| crystal | system | theory | D(E) averaged from about 0.4 eV below to about 0.4 eV above EF [states/eV per atom] | spin polarization ratio near the Fermi energy [%] | largest atomic spin magnetic moment [μ_B] | measured |
|---|---|---|---|---|---|---|
| pyrochlore Lu2V2O7 | at 12 GPa | revTPSS | 0.302 | 99.01 | 0.971 | Lu2V2O7 (Fd-3m) at ambient pressure: ordered moment = 0.95 μB (powder, for V, 5 K, SQUID saturation moment per V) |